Calculated properties

Crystal & Symmetry & Case & experiment & Functional & Result \\
\hline
GaTa₂C MAX phase & - & carbon-site boron, 1 in every 8 substituted & - & PBEsol & lattice constant a 3.103 Å; lattice constant c 13.51 Å; mean distance from the doped site to its 6 nearest neighbours 2.193 Å; change in volume per atom 0.508 % \\
nickel & - & - & a = 3.51 Å (fcc, 298 K), density = 8.902 g/cm³ (at STP) & PBEsol & lattice constant a 3.464 Å; density 9.383 g/cm³; mean distance to the nearest neighbour 2.449 Å; mean distance from Ni to its 12 nearest neighbours 2.449 Å \\
monoclinic Sn₂Ni₃Sb₂ & C2/m & - & - & PBE & lattice constant a 12.30 Å; lattice constant b 4.078 Å; lattice constant c 5.394 Å; density 8.362 g/cm³; mean distance to the nearest neighbour 2.615 Å; β of the conventional cell 105.3 ° \\
monoclinic ordered ZnSn₀.₅Si₀.₅N₂ & Pc & zinc-site aluminum (site 1 of 2), doped with 25% aluminum & - & r²SCAN & lattice constant a 5.250 Å; lattice constant b 5.533 Å; lattice constant c 8.376 Å; mean distance from the doped site to its 4 nearest neighbours 1.891 Å; change in volume per atom 0.463 % \\
Nb4CN3 & Cm & - & - & PBE & lattice constant a 7.721 Å; lattice constant b 2.986 Å; lattice constant c 7.724 Å \\
cubic Si₄GeC₃ & P4̄3m & carbon-site phosphorus, 1 in every 12 substituted & - & PBE & lattice constant a 4.734 Å; mean distance from the doped site to its 4 nearest neighbours 2.290 Å; change in volume per atom 3.140 % \\
ordered In₀.₅Ga₀.₅S₀.₅Se₀.₅ & - & nanosheet & - & r²SCAN & lattice constant a 3.821 Å; mean distance to the nearest neighbour 2.497 Å; height between the outermost atoms 4.966 Å; mean distance from Ga to its 4 nearest neighbours 2.519 Å \\
C49 hafnium disilicide & - & - & a = 3.677, b = 14.55, c = 3.649 Å (X-ray diffraction, on the paper's own axes) & PBEsol & lattice constant a 3.659 Å; lattice constant b 14.39 Å; lattice constant c 3.643 Å \\
orthorhombic ordered Ta₀.₂₅Nb₀.₇₅C & Pmm2 & tantalum-site molybdenum, 1 in every 4 substituted & - & PBEsol & lattice constant a 3.119 Å; lattice constant b 10.63 Å; lattice constant c 5.402 Å; mean distance from the doped site to its 6 nearest neighbours 2.228 Å; change in volume per atom -0.499 % \\
monoclinic Al₅Cu₃ & Pm & copper-site silver (next to 9 Al and 3 Cu), doped with 8.33% silver & - & PBE & lattice constant a 4.636 Å; lattice constant b 2.799 Å; lattice constant c 9.189 Å; mean distance from the doped site to its 12 nearest neighbours 2.791 Å; change in volume per atom 1.481 % \\
tetragonal aluminium vanadate & I4̄m2 & aluminum-site mercury, 1 in every 5 substituted & - & PBE & lattice constant a 3.686 Å; lattice constant c 10.20 Å; mean distance from the doped site to its 6 nearest neighbours 2.367 Å; change in volume per atom 10.74 % \\
InGaTe2 & R-3m & Hg substituting for Ga, 1 in 7 & - & PBEsol & lattice constant a 4.255 Å; lattice constant c 20.69 Å; mean distance from the doped site to its 6 nearest neighbours 3.027 Å; change in volume per atom 0.700 % \\
Na3Sb & Cmcm & Bi substituting for Sb, under -1.2% of biaxial strain in the (11-20) plane, 1 in 8 & - & PBEsol & lattice constant a 5.365 Å; lattice constant b 9.077 Å; lattice constant c 9.317 Å; mean distance from the doped site to its 11 nearest neighbours 3.293 Å; change in volume per atom 0.328 % \\
monoclinic ordered Ta₀.₅Nb₀.₅Al₃ & C2/m & - & - & PBEsol & lattice constant a 9.361 Å; lattice constant b 3.829 Å; lattice constant c 7.661 Å \\
hexagonal NiCo & P6̄m2 & - & - & PBEsol & lattice constant a 2.453 Å; lattice constant c 3.988 Å; density 9.400 g/cm³; mean distance to the nearest neighbour 2.446 Å; shortest distance between two atoms 2.446 Å \\
monoclinic ordered Ta₀.₂₅Nb₀.₇₅P & Cm & niobium-site molybdenum (site 1 of 3), doped with 16.7% molybdenum & - & PBEsol & lattice constant a 11.69 Å; lattice constant b 3.313 Å; lattice constant c 6.603 Å; mean distance from the doped site to its 6 nearest neighbours 2.488 Å; change in volume per atom -1.327 % \\
tetragonal CdSnMg₂Se₄ & P4/mmm & cadmium-site aluminum, 1 in every 4 substituted & - & PBEsol & lattice constant a 3.996 Å; lattice constant c 11.21 Å; mean distance from the doped site to its 6 nearest neighbours 2.650 Å; change in volume per atom -0.881 % \\
rhombohedral TaHfCN & R3m & - & - & PBEsol & lattice constant a 3.163 Å; lattice constant c 15.54 Å; density 14.26 g/cm³; mean distance to the nearest neighbour 2.219 Å; shortest distance between two atoms 2.193 Å \\
gallium(III) phosphide & - & - & a = 5.451 Å (zincblende, 298 K), density = 4.15 g/cm³ (zinc blende, from X-ray data) & r²SCAN & lattice constant a 5.451 Å; density 4.129 g/cm³; mean distance to the nearest neighbour 2.360 Å; shortest distance between two atoms 2.360 Å \\
monoclinic Cd₃S₂Se & Cm & - & - & r²SCAN & lattice constant a 15.57 Å; lattice constant b 4.222 Å; lattice constant c 10.04 Å; density 5.014 g/cm³; mean distance to the nearest neighbour 2.562 Å; β of the conventional cell 105.2 ° \\
monoclinic GaIn₂Sb₃ & Cm & antimony-site selenium (next to 2 Ga and 2 In), 1 in every 15 substituted & - & r²SCAN & lattice constant a 7.834 Å; lattice constant b 13.59 Å; lattice constant c 4.550 Å; mean distance from the doped site to its 4 nearest neighbours 2.738 Å; change in volume per atom 0.207 % \\
Li2TaNbO6 & R3 & W substituting for Ta, 1 in 4 & - & PBEsol & lattice constant a 5.142 Å; lattice constant c 13.76 Å; mean distance from the doped site to its 6 nearest neighbours 1.941 Å; change in volume per atom -0.100 % \\
trigonal Pb₃SeTe₂ & P3̄m1 & - & - & PBEsol & lattice constant a 4.471 Å; lattice constant c 10.94 Å; density 8.381 g/cm³; mean distance to the nearest neighbour 3.138 Å; shortest distance between two atoms 3.071 Å \\
orthorhombic magnesium hydride & Imma & - & - & PBEsol & lattice constant a 3.827 Å; lattice constant b 6.197 Å; lattice constant c 8.458 Å \\
lithium niobite (LiNbO₂) & - & oxygen-site phosphorus, 1 in every 16 substituted & - & r²SCAN & lattice constant a 2.955 Å; lattice constant c 10.65 Å; mean distance from the doped site to its 6 nearest neighbours 2.324 Å; change in volume per atom 5.683 % \\
trigonal silicon carbide & P3m1 & carbon-site phosphorus (site 2 of 5), 1 in every 20 substituted & - & PBEsol & lattice constant a 3.109 Å; lattice constant c 12.72 Å; mean distance from the doped site to its 4 nearest neighbours 2.158 Å; change in volume per atom 2.873 % \\
tetragonal NbTiBa₂O₆ & P4/mmm & titanium-site magnesium, 1 in every 4 substituted & - & PBE & lattice constant a 4.102 Å; lattice constant c 8.191 Å; mean distance from the doped site to its 6 nearest neighbours 2.167 Å; change in volume per atom 1.110 % \\
MgO & Fm-3m & - & a = 4.216 Å, density = 3.58 g/cm³ (periclase, 298 K) & PBEsol & lattice constant a 4.218 Å; density 3.567 g/cm³; mean distance to the nearest neighbour 2.109 Å; mean distance from Mg to its 6 nearest neighbours 2.109 Å \\
C40 tantalum disilicide & P6₂22 & - & a = 4.783, c = 6.565 Å (hexagonal), density = 9.14 g/cm³ (given as specific gravity) & PBE & lattice constant a 4.811 Å; lattice constant c 6.602 Å; density 8.925 g/cm³; mean distance to the nearest neighbour 2.586 Å; mean distance from Ta to its 10 nearest neighbours 2.715 Å \\
trigonal PbGe₂SeTe₂ & P3m1 & - & - & r²SCAN & lattice constant a 4.234 Å; lattice constant c 11.14 Å \\
β-germanium(IV) nitride & - & - & a = 8.028, c = 3.077 Å (β) & PBEsol & lattice constant a 8.051 Å; lattice constant c 3.082 Å \\
monoclinic ordered Ga₀.₂Al₀.₈P₀.₄Sb₀.₆ & Cm & phosphorus-site arsenic (site 1 of 2), 1 in every 6 substituted & - & PBEsol & lattice constant a 7.211 Å; lattice constant b 4.165 Å; lattice constant c 17.20 Å; mean distance from the doped site to its 4 nearest neighbours 2.530 Å; change in volume per atom 0.721 % \\